Calculated properties

Calculations on AlBN$_{2}$ (P$\bar{4}$m2, no. 115) with PBEsol yield a θ$_{D}$^el of 1197 K.
Calculations on osmium diphosphide (Immm, no. 71) with r2SCAN yield an enthalpy of formation of -0.1 eV atom⁻¹. Experimentally, OsP2 (Pnnm) has a formation enthalpy of -33 kcal/mol (298 K).
Calculations on PtGe (P63/mmc) (on the lattice of PtSn) with PBEsol yield a wavenumber of the lowest-lying optical phonon at the Brillouin zone centre (negative if imaginary) of -42.12 cm^-1.
With r2SCAN, we obtain for Ni3Hf2S2 (R-3m) a bulk elastic modulus of 147 GPa.
With PBE, we obtain for ZrWC2 (P-6m2) a computed VBM–CBM gap of 0.0 eV.
Calculations on rhodium dioxide (P4$_{2}$/mnm, no. 136) (at the lattice parameters of IrO$_{2}$) with MACE-MPA-0 (machine-learned potential) (remark: without LO-TO splitting) yield an ω$_{max}$(Γ) of 608 cm^-1.
With PET-OMAD-S (machine-learned potential), we obtain for Cs$_{2}$AgYBr$_{6}$ (Fm$\bar{3}$m, no. 225) an atomic volume of 34 Å³ per atom.
Calculations on InAlP$_{2}$ (P$\bar{4}$m2, no. 115) ((100) biaxial strain, ε = +0.8%) with PBE yield an orientationally averaged effective hole mass (harmonic average) of 0.253 mₑ.
Calculations on Hg4Te3S (P-43m) with PBEsol yield a G$_{H}$ of 11.41 GPa, a VRH Young's modulus of 31.59 GPa, a frequency of the highest optical mode at Γ in the computed cell of 217.5 cm^-1, a ΔH$_{mix}$ relative to HgTe (F$\bar{4}$3m) and HgS (F$\bar{4}$3m) of 22.43 meV per atom, a Poisson's ratio (Hill) of 0.384 and a polycrystalline P-wave velocity of 2.775 km/s.
With PBEsol, we obtain for SnGeO4 (Cmmm) an enthalpy of formation of -1.7 eV atom⁻¹.
Calculations on cobalt(II) telluride (P6$_{3}$/mmc, no. 194) with PBEsol yield an atomic volume of 17 Å³ per atom.
Calculations on zinc-blende ZnSe (F$\bar{4}$3m, no. 216) with HSEsol yield a computed VBM–CBM gap of 2.4 eV. In experiments on ZnSe (F-43m), the band gap is 2.58 eV (298 K, direct).
Calculations on cubic cadmium telluride (at p = 2 GPa) with PBE yield an atomic volume of 34 Å³ per atom. Experiment gives CdTe (F-43m) at ambient pressure a volume of 34.01 Å³/atom (diffraction).
Calculations on lead(II) fluoride (Fm$\bar{3}$m, no. 225) (at p = 5 GPa) with LDA yield a computed VBM–CBM gap of 4.1 eV. Measurements on PbF2 (CaF2 type, Fm-3m) at ambient pressure find a band gap of 5.0 eV (approximate).
Calculations on rock-salt scandium monosulfide (uniaxial strain ∥ [110]: +1.5%) with PBEsol yield a bulk resistivity at room temperature of 29 μΩ·cm. Experimentally, unstrained ScS (Fm-3m) has a resistivity of 20 μΩ cm (300 K).
With GW (G0W0@PBE), we obtain for AlBAs$_{2}$ (P$\bar{4}$m2, no. 115) ((001) biaxial strain, ε = -1%) a computed E$_{g}$ (direct) of 1.303 eV.
Calculations on TiNbC (P3m1, no. 156) with r2SCAN (remark: doubtful: the cell is unstable against strain in DFT) yield a C11 of 389.1 GPa, a C12 of 102.6 GPa, a C13 of 82.25 GPa, a C33 of 358.1 GPa and a C44 of -95.21 GPa.
With PBEsol, we obtain for GaAl$_{3}$Sb$_{4}$ (P3m1, no. 156) an atomic volume of 29 Å³ per atom.
Calculations on hcp zinc (P6$_{3}$/mmc, no. 194) with PBEsol+D3(BJ) (remark: doubtful: the average over energy may be far from the value at the Fermi level itself, and can even change the other way) yield a DOS near E$_{F}$ (about ±0.2 eV) of 0.185 states/eV per atom.
With RPBE, we obtain for Al2AsSb (P-4m2) (at 1 GPa) an orientationally averaged effective hole mass (harmonic average) of 0.208 mₑ.
Calculations on zinc-blende ZnS (F$\bar{4}$3m, no. 216) ((001) biaxial strain, ε = +0.8%) with HSE06@PBE yield a computed E$_{g}$ (direct) of 3.348 eV. In experiments on unstrained ZnS (sphalerite, F-43m), the band gap is 3.6 eV.
Calculations on B1 cadmium selenide with WC yield a mean Fermi velocity ⟨v$_{F}$⟩ of 4.290 10⁵ m/s.
With PBE, we obtain for PTO (P4mm, no. 99) (at p = 8 GPa) (remark: doubtful) a CBM effective mass of 0.73 mₑ.
Calculations on CdHgTe2 (P-4m2) with PET-OMAD-S (machine-learned potential) yield a bulk elastic modulus of 39 GPa.